According to PBEsol, Ni<sub>6</sub>Co<sub>2</sub>CuIn<sub>6</sub> (R-3, rhombohedral) has a volume of 15.4 Å3/atom.

At the PBEsol level, L12 PtAu<sub>3</sub> (Pm-3m, cubic) shows a volume of 16.5 Å3/atom.

At the PBEsol level, LaTl2BiSe4 (P2/m) shows a volume of 29.9 Å3/atom.

According to MACE-MPA-0 (machine-learned potential), RuOsPO<sub>5</sub> (C2/c, monoclinic) has a volume of 11.5 Å3/atom.

According to PBEsol, ordered Mg<sub>0.5</sub>Zn<sub>0.5</sub>Ag (P4/mmm, tetragonal) has a volume of 16.3 Å3/atom. Measurements on Mg0.5Zn0.5Ag (Fm-3m) find a volume of 16.78 Å³/atom (diffraction).

According to PBEsol, ZrPt<sub>8</sub> (I4/mmm, tetragonal) has a volume of 15.4 Å3/atom.

At the PBEsol level, Sr6Rh2Ag (P-31m) shows a volume of 37.1 Å3/atom.

At the PBEsol level, AgInSe2O8 (C2/m) shows a volume of 14.7 Å3/atom.

At the PET-OMat-S (machine-learned potential) level, Cu<sub>2</sub>NiGeO<sub>5</sub> (C2/m, monoclinic) shows a volume of 12.1 Å3/atom.

According to r2SCAN, Zr<sub>4</sub>SnC<sub>2</sub>Sb (P-6m2, hexagonal) has a volume of 18.1 Å3/atom.

At the MACE-MPA-0 (machine-learned potential) level, Pb<sub>6</sub>STe<sub>5</sub> (C2/m, monoclinic) shows a volume of 34.0 Å3/atom.

At the PET-OMAD-S (machine-learned potential) level, NaAgTa2N4 (I-4) shows a volume of 14.8 Å3/atom.